## YSc2N3 in I4/mmm
PET-OMAD-S (machine-learned potential) results
C44: 143.0 GPa
Poisson's ratio (Voigt–Reuss–Hill average): 0.185
longitudinal acoustic velocity (polycrystalline average): 8.700 km/s
shear sound speed (polycrystalline): 5.410 km/s
elastic-constant Debye temperature T_D: 769.5 K

## Ge6Si in P1, Al replacing Ge (site 1 of 12), 1 in 24
GGA-PBEsol results
unit-cell parameter a: 3.977 angstrom
b-axis lattice constant: 6.923 angstrom
c-axis length: 12.04 angstrom
mean dopant–neighbour distance over the 4 closest atoms: 2.462 angstrom
change in average atomic volume: 0.388 %

## ZrSnS4 in P-3m1, vanadium replacing Zr, 1 in 4
r²SCAN results
remark: doubtful: it includes the strain energy of another functional's geometry
substitution energy E_sub: 3.0 eV

## RbKTiCl6 in F-43m
HSE results
theoretical largest energy gap near the Fermi level: 3.432 eV
theoretical HOMO-LUMO energy gap ΔE_HL: 3.432 eV

## MgZnO2 in Pmc21, Ga replacing Zn, 12.5% Ga
r²SCAN results
unit-cell parameter a: 3.273 angstrom
b-axis lattice constant: 5.627 angstrom
c-axis length: 5.177 angstrom
mean dopant–neighbour distance over the 4 closest atoms: 1.883 angstrom
change in average atomic volume: 0.960 %

## Nb2Cr2CN(110) surface in P4mm, 6.4 Å film
GGA-PBE results
remark: doubtful
work function: 3.9 eV

## wurtzite AlP, Se replacing P, 1 in 18
GGA-PBEsol results
substitution energy E_sub: 0.6 eV

## MoFe(010) surface in Cmme, 6.3 Å film
GGA-PBEsol results
average nearest-neighbour interatomic distance: 2.524 angstrom
slab thickness between the outermost nuclei: 4.231 angstrom
minimum interatomic distance: 2.447 angstrom

## zinc-blende SiGe(110) surface in F-43m, 7.8 Å film, hydrogen-capped
HSE06@PBE results
ionization potential (IP): 4.9 eV

## Al2Cu(0001) surface in P-3m1, 18.7 Å film
optB88-vdW results
work function: 4.3 eV

## Rb2O(10-11) surface in R-3m, 7.3 Å film
GGA-PBE results
surface formation energy: 0.2 J/m²

## WTiO4(100) surface in I-4m2, 5.8 Å film
r²SCAN results
remark: doubtful: it includes the strain energy of another functional's geometry
surface formation energy: 1.4 J/m²

## InGaN2 in R3m, (11-20) surface, 5.1 Å film
GGA-PBE results
average nearest-neighbour interatomic distance: 1.952 angstrom
slab thickness between the outermost nuclei: 3.704 angstrom
minimum interatomic distance: 1.868 angstrom

## Zr6FeS2 in P-62m
LAK results
theoretical bandgap: 0.0 eV

## Sn3N4 in I41/amd, Al replacing Sn (4-fold site), 1 in 12
PBEsol+D3(BJ) results
largest on-site spin moment: 0.119 Bohr magnetons

## ScAg2, (100)-oriented film, about 7 Å thick
HSE results
theoretical bandgap: 0.0 eV

## wurtzite CdSe
r²SCAN results
theoretical largest energy gap near the Fermi level: 1.087 eV
theoretical HOMO-LUMO energy gap ΔE_HL: 1.087 eV
experiment: band gap = 1.74 eV (α, 298 K)

## KCdSb in P4/nmm, S replacing Sb, 1 in 8
GGA-PBEsol results
theoretical HOMO-LUMO energy gap ΔE_HL: 0.000 eV

## In2AlN3 in Cmc21, neutral In vacancy (site 2 of 2), 24-atom cell
PBE0 results
total spin moment per cell: 3 Bohr magnetons
largest on-site spin moment: 0.558 Bohr magnetons

## Al2TeSe in R3m, sheet, 1 layer
r2SCAN+rVV10 results
remark: doubtful
ionization potential (IP): 5.5 eV

## CaMg2, (10-10)-oriented film, about 11 Å thick, with Y for the outermost Ca
GGA-PBE results
remark: doubtful
near-Fermi-level density of states (DOS, window half-width ≈ 0.2 eV): 0.902 states/eV per atom

## 3R-MoSe2, two-dimensional structure, 2 layers
HSE06@PBE results
theoretical bandgap: 1.6 eV
experiment: MoSe2 (R3m): optical gap = 1.54 eV (nanostructure, 1 layer, photoluminescence)

## CsCl-type RbI in Pm-3m
GGA-PBEsol results
unit-cell parameter a: 4.352 angstrom
density ρ: 4.278 g/cm3
average nearest-neighbour interatomic distance: 3.769 angstrom
minimum interatomic distance: 3.769 angstrom
experiment: RbI (NaCl type, Fm-3m): density = 3.55 g/cm³

## HfNBr in Pmmn, two-dimensional structure, 3 layers
PBE+D3(BJ) results
ionization potential (IP): 6.1 eV